{"formula": "Ba5Hg2PtSr", "sg": "I4mm, tetragonal", "xc": "isotropic Eliashberg theory in PBEsol", "superconducting transition temperature from isotropic Eliashberg theory [K]": 0.0}
{"formula": "AlF6LiYb", "sg": "P-31c, trigonal", "xc": "r2SCAN", "directionally averaged lattice thermal conductivity κ_l at 300 K for a monoisotopic composition (Peierls–Boltzmann equation, r2SCAN) [W/(m K)]": 2.72, "four-phonon scattering fraction for heat-carrying modes at 300 K from the Boltzmann transport equation with r2SCAN [%]": 10}
{"formula": "Cl4K2Pd", "sg": "P4/mmm, tetragonal", "measured": "volume = 28.77 Å³/atom (diffraction)", "xc": "HSE06", "atomic volume [Å³ per atom]": 30.4}
{"formula": "Na2Zn(CO3)2", "sg": "R-3", "xc": "Boltzmann equation in r2SCAN", "orientationally averaged κ_lat at 300 K from r2SCAN [W/(m K)]": 2.61}
{"formula": "Be2Li2O3", "sg": "C2/m, monoclinic", "xc": "PBEsol", "formation energy from the elements [eV atom⁻¹]": -2.39}
{"formula": "Na4UOS4", "sg": "I4/m", "xc": "r2SCAN", "crystal density [g/cm3]": 3.13, "crystal binding energy relative to isolated atoms [eV atom⁻¹]": 4.09}
{"formula": "AgNa2O12Re3", "sg": "C2/c, monoclinic", "case": "window: 700 1400", "xc": "r2SCAN+rVV10", "Raman shift of the strongest line from 700 to 1400 cm⁻¹ [cm⁻¹]": 973, "Raman scattering efficiency of the strongest peak in the 700–1400 cm⁻¹ range [10⁻⁹ per cm and steradian]": 856.5, "Raman efficiency summed over all non-longitudinal modes between 700 and 1400 cm⁻¹ [10⁻⁹ per cm and steradian]": 1184.7, "area of the most intense Raman band in the 700–1400 cm⁻¹ range as a percentage of the full-spectrum area [%]": 36, "highest Γ-point phonon frequency without LO–TO splitting [cm⁻¹]": 983}
{"formula": "Br5Pb2Rb", "sg": "I4/mcm, tetragonal", "xc": "r2SCAN+rVV10", "formation energy from the elements [eV atom⁻¹]": -1.32}
{"formula": "ReOs", "sg": "Pmma", "xc": "r2SCAN", "formation energy from the elements [eV atom⁻¹]": -0.09}
{"formula": "Li2MnO6W", "sg": "R3, rhombohedral", "xc": "r2SCAN+U", "largest site-resolved magnetic moment [μB]": 2.53, "J_s [T]": 0.00, "energetic preference for ferromagnetism over the lowest-lying alternative ordering [meV per magnetic atom]": -2}
{"formula": "La2Sb3Sr2", "sg": "Fdd2, orthorhombic", "xc": "PBEsol, at 300 K with vibrations", "vibrationally corrected PBEsol equilibrium volume at 300 K [Å³ per atom]": 33.21}
{"formula": "Ba7HgTe6", "sg": "C2/m, monoclinic", "xc": "PBE", "largest site-resolved magnetic moment [μB]": 0.23, "J_s [T]": 0.03, "abs((N_↑ − N_↓)/(N_↑ + N_↓)) at E_F [%]": 63, "energetic preference for ferromagnetism over the lowest-lying alternative ordering [meV per magnetic atom]": 1}
{"formula": "AlCLu", "sg": "Cmcm, orthorhombic", "xc": "r2SCAN+rVV10, from the Fermi surface", "⟨ħω_p⟩ [eV]": 2.89}
{"formula": "filled skutterudite P12Ru4Th", "case": "temperature: 300", "xc": "Boltzmann equation in PET-MAD, on a structure that the potential relaxed and DFT didn't", "average fractional linewidth Γ/ω at T = 300 K from the phonon BTE with an ML potential [%]": 0.8, "relative contribution of four-phonon processes to the scattering of heat-carrying modes at 300 K, from the Boltzmann transport equation with a machine-learned potential [%]": 9}
{"formula": "CaCdO6Sn2", "sg": "R3, rhombohedral", "xc": "a calculation of effective masses (r2SCAN on HSE06's structure, without spin-orbit coupling)", "hole effective mass in the lightest direction [mₑ]": 1.82, "highest hole effective mass in any crystal direction [mₑ]": 7.34, "separation ΔE between the top valence band and the next lower band at the hole band edge [eV]": 0.25, "minimum vertical separation between the two lowest conduction bands near the CBM (r2SCAN) [eV]": 4.12, "closest approach in energy of the top valence band to the next lower band around the VBM [eV]": 0.01}
{"formula": "Cl2InTl", "sg": "Pmmn, orthorhombic", "xc": "r2SCAN+rVV10", "computed energy band gap [eV]": 1.98}
{"formula": "antifluorite Li2S", "sg": "Fm-3m, cubic", "case": "gap: HSE06, wavelength: 589, thickness: 500", "xc": "an independent-particle absorption spectrum (r2SCAN, shifted to HSE06's gap)", "computed absorption onset relative to the band gap [eV]": 1.02, "variation of the optical absorption onset with polarisation [eV]": 0.00, "linear absorption coefficient at a wavelength of 589 nm [per μm]": 0.00, "maximum theoretical power conversion efficiency (PCE) of a solar absorber layer 500 nm thick [%]": 0.0, "n(589 nm)": 1.99, "birefringence at a wavelength of 589 nm": 0.000}
{"formula": "AuGa3Mg2", "sg": "R-3m, rhombohedral", "xc": "r2SCAN", "net spin moment [μB per atom]": 0.00}
{"formula": "Ga2MgP4", "sg": "I-42m, tetragonal", "xc": "r2SCAN+rVV10", "net spin moment [μB per atom]": 0.00}
{"formula": "Tl2IBr", "sg": "P63/mmc", "xc": "r2SCAN", "crystal density [g/cm3]": 6.32, "energy relative to competing phases [meV atom⁻¹]": 8, "crystal binding energy relative to isolated atoms [eV atom⁻¹]": 2.54}
{"formula": "Ra3SrBi2", "sg": "Immm", "xc": "PBEsol with the coupling to phonons", "electronic specific heat coefficient γ [mJ/(mol K²)]": 15.74}
{"formula": "Cu3MgS8", "sg": "C2/m, monoclinic", "xc": "r2SCAN", "atomic volume [Å³ per atom]": 17.1}
{"formula": "F2OTi", "sg": "C2, monoclinic", "measured": "F2OTi (cubic, Pm-3m): density = 3.09 g/cm³ (X-ray diffraction)", "xc": "r2SCAN", "crystal density [g/cm3]": 3.24, "energy relative to competing phases [meV atom⁻¹]": 16, "crystal binding energy relative to isolated atoms [eV atom⁻¹]": 5.87}
{"formula": "H6K2LiSc", "sg": "Fm-3m, cubic", "xc": "the Bethe-Salpeter equation (on r2SCAN's bands)", "BSE-calculated electron–hole binding energy of the lowest-lying spin-singlet exciton [eV]": 1.763, "energy of the first bright exciton relative to the lowest singlet exciton [meV]": 139, "energy spacing from the lowest singlet exciton (S_1) to the first nondark one [meV]": 139, "total oscillator strength per unit volume of the lowest-energy bright exciton [per nm³]": 3.63, "lowest bright exciton oscillator strength for optimally polarised light [per nm³]": 3.6, "ΔE_ST [meV]": 267.0}